Crystal, Symmetry, Case, measured, Method, Cell volume per atom [Å^3/atom]
rutile iridium oxide, -, +2% [100] uniaxial strain, unstrained IrO2 (P42/mnm): volume 10.68 Å³/atom (diffraction), PET-OMAD-S (machine-learned potential), 10.5
Cu2AuAgCa2Si4, C222, -, -, rev-vdW-DF2, 17.7